Simulation summary

Task: estimate the DFT-PBEsol result for Nb$_{2}$RuCo intermetallic (space group P4/mmm) (remark: not the ground state).
Answer: lowest zone-centre optic mode frequency (negative when imaginary) 51.44 cm-1

Q: What does r2SCAN+rVV10 give for L12 Ni$_{3}$Fe (space group Pm$\bar{3}$m)?
A: The DOS near E$_{F}$ (about ±0.2 eV) is 0.597 states/eV per atom, the mean Fermi velocity ⟨v$_{F}$⟩ is 3.827 10⁵ m/s, the spin polarization P close to the Fermi level is -57.82 % and the largest single-site spin moment (m$_{max}$) is 3.192 μB.
In the lab, it shows an ordered moment of 2.75 μB (for Fe, neutron diffraction).

Q: What does MACE-MPA-0 (machine-learned potential) give for ordered Hf$_{0.5}$Ti$_{0.5}$GeSi (space group C2) (+2.4% biaxial strain in the (001) plane)?
A: The strain-induced change in total energy is 14.12 meV per atom and the average in-plane stress (σ$_{xx}$ + σ$_{yy}$)/2 (tensile > 0) is 5.535 GPa.

Q: What does PET-MAD-S 1.6 (machine-learned potential) give for InBNAs (space group R3m)?
A: The incompressibility is 118 GPa.

Task: estimate the SevenNet-l3i5 (machine-learned potential) result for TiW2TaSi4 (space group Pmm2).
Answer: lowest zone-centre optic mode frequency (negative when imaginary) 66.34 cm-1

Task: estimate the DFT-PBEsol result for TiCoBi intermetallic (space group F$\bar{4}$3m).
Answer: incompressibility 138 GPa

Q: What does DFT-PBE give for ordered CdSn$_{0.5}$Ge$_{0.5}$O$_{3}$ (space group R3) (+0.8% biaxial strain in the (0001) plane)?
A: The volume is 12.8 Å^3/atom.

Q: What does DFT-PBEsol give for InAuO (indium gold oxide) (space group Cmme)?
A: The density is 9.262 g/cc, the mean distance to the closest neighbouring atom is 2.120 Å, the cell parameter a is 6.191 Å, the b-axis length is 8.491 Å, the c is 4.471 Å and the average distance from the Au site to its 2 nearest neighbors is 2.020 Å.